{"formula": "vacancy-ordered double perovskite rubidium hexaiodotellurate", "sg": "P4/mnc", "case": "neutral iodine vacancy (5-fold site), 36-atom cell", "xc": "DFT (LDA)", "remark": "doubtful", "theoretical widest gap in the density of states around E_F [eV]": 0.656, "experiment": "undoped Rb2TeI6 (P4/mnc): optical gap 1.43 eV (optical)"}
{"formula": "LuSeO3F(100)", "sg": "P2_1/m", "case": "8.5 Å film", "xc": "r²SCAN+rVV10", "E_vac − E_VBM [eV]": 7.64}